{"compound": "Lu3GaN", "space_group": "No. 221", "method": "r2SCAN", "volume [Å³ per atom]": 19.2}
{"compound": "RbLiBa2SCl4", "space_group": "No. 140", "method": "r2SCAN", "volume [Å³ per atom]": 29.0}
{"compound": "TiZn", "space_group": "No. 123", "method": "LDA", "volume [Å³ per atom]": 14.3}
{"compound": "LaFeSiO5", "space_group": "No. 15", "method": "r2SCAN", "volume [Å³ per atom]": 12.1}
{"compound": "Li4Mn2P3", "space_group": "No. 21", "method": "r2SCAN", "volume [Å³ per atom]": 16.2}
{"compound": "NiGaSi", "space_group": "No. 139", "method": "r2SCAN", "volume [Å³ per atom]": 13.7}
{"compound": "Hg2WSe2", "space_group": "No. 160", "method": "HSEsol", "volume [Å³ per atom]": 22.5}
{"compound": "Y3Au4Si4", "space_group": "No. 71", "method": "r2SCAN", "volume [Å³ per atom]": 19.0}
{"compound": "WI2Cl4", "space_group": "No. 2", "method": "HSEsol", "volume [Å³ per atom]": 30.8}
{"compound": "Tl2Co3Se4", "space_group": "No. 72", "method": "r2SCAN", "volume [Å³ per atom]": 24.2}
{"compound": "Cs5Ni2Au3O10", "space_group": "No. 1", "method": "r2SCAN+U", "volume [Å³ per atom]": 24.6}
{"compound": "RbPdAuCl4", "space_group": "No. 74", "method": "r2SCAN", "volume [Å³ per atom]": 29.3}
{"compound": "Sr2InTaO6", "space_group": "I4/m", "method": "PBE", "volume [Å³ per atom]": 13.8, "experimental value": "volume = 13.68 Å³/atom (diffraction)"}
{"compound": "LiPdF3", "space_group": "R3c", "method": "BEEF-vdW", "volume [Å³ per atom]": 13.0}
{"compound": "FeVCl2F4", "space_group": "No. 102", "method": "r2SCAN+U", "volume [Å³ per atom]": 15.1}
{"compound": "Ba6NiCd2", "space_group": "No. 87", "method": "r2SCAN", "volume [Å³ per atom]": 44.8}
{"compound": "Na2LiYF6", "space_group": "P21/c", "method": "r2SCAN", "volume [Å³ per atom]": 12.8}
{"compound": "Cs5Cl4", "space_group": "C2/m", "method": "PBE", "volume [Å³ per atom]": 50.9}
{"compound": "TlMn2AuTe4", "space_group": "No. 74", "method": "r2SCAN+rVV10", "volume [Å³ per atom]": 26.5}
{"compound": "Ba2CrO4", "space_group": "No. 11", "method": "PBE", "volume [Å³ per atom]": 18.6, "experimental value": "Ba2CrO4 (Pna21): volume = 16.76 Å³/atom (diffraction)"}
{"compound": "Li2AgBi", "space_group": "No. 216", "method": "r2SCAN", "volume [Å³ per atom]": 19.6, "experimental value": "volume = 19.10 Å³/atom (diffraction)"}
{"compound": "iron(III) oxyhydroxide", "space_group": "No. 166", "method": "r2SCAN", "volume [Å³ per atom]": 8.9, "experimental value": "FeO2H (Cmc21): volume = 9.32 Å³/atom (diffraction)"}
{"compound": "CsAu4Sb2", "space_group": "No. 139", "method": "r2SCAN+rVV10", "volume [Å³ per atom]": 31.2}
{"compound": "Rb2Nb2O5S", "space_group": "P4mm", "method": "r2SCAN+rVV10", "volume [Å³ per atom]": 17.7}